## tetragonal silver iodide
G0W0 with spin-orbit coupling results
calculated band gap: 2.52 eV
lab value: AgI (phase not stated): band gap 2.8 eV (298 K)

## HfNiSb (Pnma, no. 62)
DFT-PBE results
calculated band gap: 0.00 eV

## NaPtAs (P213)
DFT-r2SCAN results
calculated band gap: 0.00 eV

## KSnSbAs2 (R3m, no. 160)
DFT-HSE06 results
calculated band gap: 0.28 eV

## K2Na(SCN)3 (R3c, no. 161)
DFT-HSE06 results
calculated band gap: 5.51 eV

## Hg2Mo2O7 (P-1)
DFT-HSE06 results
calculated band gap: 3.25 eV

## scheelite-type sodium bismuth tungstate (I-4, no. 82)
G0W0 with spin-orbit coupling results
calculated band gap: 4.19 eV
lab value: NaBiW2O8 (alloy, I41/a): band gap 3.5 eV (300 K, optical transmission)

## CaMg2Sb2 (P-3m1, no. 164)
GW (G0W0 from r²SCAN) results
calculated band gap: 1.87 eV

## MgInCl3 (R3m, no. 160)
G0W0 with spin-orbit coupling results
calculated band gap: 5.74 eV

## RbBaSb (P63/mmc, no. 194)
DFT-HSE06 results
calculated band gap: 0.87 eV

## rhombohedral germanium selenide
optB86b-vdW results
calculated band gap: 0.42 eV
lab value: GeSe (Pnma): band gap 1.08 eV (powder, optical reflectance)

## BaSeS2 (P-421m, no. 113)
r²SCAN+rVV10 results
calculated band gap: 1.57 eV

## Li2CN2 (I4/mmm)
TASK results
calculated band gap: 6.62 eV

## CsNbN2 (I-42d, no. 122)
DFT-r2SCAN results
calculated band gap: 2.06 eV

## tritin tetroxide (C2/m, no. 12)
DFT-HSE06 results
calculated band gap: 1.82 eV
lab value: Sn3O4 (phase not stated): band gap 2.9 eV (approximate value)

## Ge2ON2 (Cmc21, no. 36)
DD-r²SCANH with spin-orbit coupling results
calculated band gap: 5.59 eV

## NaBP2O7 (P21/c, no. 14)
DFT-HSE06 results
calculated band gap: 8.11 eV

## NiWO4 (P2/c)
r²SCAN+rVV10 results
calculated band gap: 2.03 eV
lab value: band gap 3.0 eV (monoclinic wolframite, powder, 300 K, optical absorption)

## KTl3F4 (P4mm, no. 99)
DFT-HSE06 results
calculated band gap: 3.62 eV

## Ba2LaN2Cl (P-3m1)
DFT-HSE06 results
calculated band gap: 1.61 eV

## Na2GaAlSi2O8 (P21, no. 4)
DFT-HSE06 results
calculated band gap: 6.01 eV

## KInZrBr6 (R3, no. 146)
r²SCAN+rVV10 results
calculated band gap: 2.50 eV

## PbCd2I3Cl3 (R3, no. 146)
DFT-HSE06 results
calculated band gap: 2.26 eV

## cubic zinc sulfide
DD-r²SCANH with spin-orbit coupling results
calculated band gap: 3.81 eV
lab value: band gap 3.54 eV (sphalerite, 298 K)

## CaGaAlO4 (P1, no. 1)
DFT-HSE06 results
calculated band gap: 5.35 eV

## γ-zinc chloride
DFT-HSE06 results
calculated band gap: 5.42 eV

## NaLaSe2 (R-3m, no. 166)
DD-r²SCANH with spin-orbit coupling results
calculated band gap: 3.33 eV

## Ca5Ga2As6 (Pbam, no. 55)
DFT-HSE06 results
calculated band gap: 0.71 eV

## magnesium azide (Pnnm, no. 58)
DFT-HSE06 results
calculated band gap: 4.76 eV

## sodium hexafluorohafnate (P21/c, no. 14)
DFT-HSE06 results
calculated band gap: 9.30 eV

## CuSi2P2 (I41/amd, no. 141)
DFT-r2SCAN results
calculated band gap: 0.00 eV

## Ca4Bi2O (I4/mmm, no. 139)
DFT-HSE06 results
calculated band gap: 1.45 eV